Calculated properties

formula & space group & system & observed & method & calculated band gap [eV] \\
\hline
As$_2$Mg$_6$Mn & P$\bar{6}$2m, No. 189 & uniaxial strain ∥ [0001]: -0.75% & - & PBEsol+DMFT & 0.00 \\
NbRuCoAl9 & R3 & - & - & SOGGA & 0.00 \\
Cs$_6$OSe$_2$ & P$\bar{3}$m1, No. 164 & pressure: 1.5 GPa & - & RS-DDH & 3.53 \\
C$_{28}$H$_{18}$N$_2$O$_2$ & P2$_1$/c, No. 14 & pressure: 1.5 GPa & C28H18N2O2 (P21/c): optical gap = 1.7 eV (film, UV-vis absorption edge) & MN15 & 2.40 \\